Computed values

DFT-r2SCAN predicts that Ta9W intermetallic (P4/m, #83) has a net spin moment of 0.0 μB/atom.

DFT-r2SCAN predicts that the strontium gallium oxide Sr3Ga2O6 (I4/mmm, #139) has a net spin moment of 0.0 μB/atom.

r2SCAN+rVV10 gives the lithium zirconium sulfide LiZr4S7 (P-3m1, #164) a net spin moment of 0.0 μB/atom.

r2SCAN+rVV10 predicts that the osmium oxide Os3O8 (Cmmm, #65) (remark: the magnetic order is undecided) has a net spin moment of 0.0 μB/atom.

DFT-r2SCAN predicts that ordered Ba0.5Ca0.5N2 (C2/m, #12) has a net spin moment of 0.0 μB/atom.

r2SCAN+rVV10 gives the lead tin selenide PbSn3Se4 (Pm, #6) a net spin moment of 0.0 μB/atom.

r2SCAN+rVV10 predicts that the cadmium zinc oxide Cd2ZnO3 (Imm2, #44) has a net spin moment of 0.0 μB/atom.

DFT-HSE06 predicts that CaCu2GeTe4 (I-42m, #121) has a net spin moment of 0.0 μB/atom.

vdW-DF3-opt2 predicts that the scandium telluride ScTe3 (Cmcm, #63) has a net spin moment of 0.0 μB/atom.

DFT-r2SCAN gives the copper indium sulfide CuIn2S4 (Fd-3m, #227) a net spin moment of 0.0 μB/atom.

DFT-r2SCAN predicts that the lutetium thallium carbide Lu2TlC (R-3m, #166) has a net spin moment of 0.0 μB/atom.

r2SCAN+rVV10 gives γ-FeO(OH) (Cmc2_1, #36) a net spin moment of 0.0 μB/atom.

DFT-r2SCAN predicts that Al2H3F3 (R32, #155) has a net spin moment of 0.0 μB/atom.

r2SCAN+rVV10 gives ordered Mg0.75Cd0.25Sb2 (C222, #21) a net spin moment of 0.0 μB/atom.

DFT-r2SCAN predicts that Cu3SiS4 (I-42m, #121) has a net spin moment of 0.0 μB/atom.

DFT-r2SCAN gives β-Sn (I4_1/amd, #141) a net spin moment of 0.0 μB/atom.

DFT-r2SCAN gives MnGeO4 (Pmmm, #47) a net spin moment of 0.0 μB/atom.

DFT-HSE06 predicts that ordered Ga0.2Al0.8N (R3m, #160) has a net spin moment of 0.0 μB/atom.

DFT-r2SCAN gives LiSc3As2TeS (P2_1/m, #11) a net spin moment of 0.0 μB/atom.

DFT-r2SCAN predicts that the silver zinc indium sulfide AgZn2InS4 (Pmn2_1, #31) has a net spin moment of 0.0 μB/atom.

DFT-r2SCAN predicts that Cu2O(SO4) (C2/m) has a net spin moment of 0.0 μB/atom. When CuS0.5O2.5 (alloy, C2/m) is measured, the saturation moment per atom is 0.0575 μB (along b, 1.5 K, neutron diffraction).

DFT-r2SCAN predicts that the manganese iron cobalt germanide Mn4Fe3Co8Ge (Pm-3m, #221) has a net spin moment of 2.0 μB/atom.

DFT-r2SCAN gives BaSiN2 (Cmce) a net spin moment of 0.0 μB/atom.

DFT-r2SCAN gives the titanium niobium carbide Ti5NbC6 (C2/m, #12) a net spin moment of 0.0 μB/atom.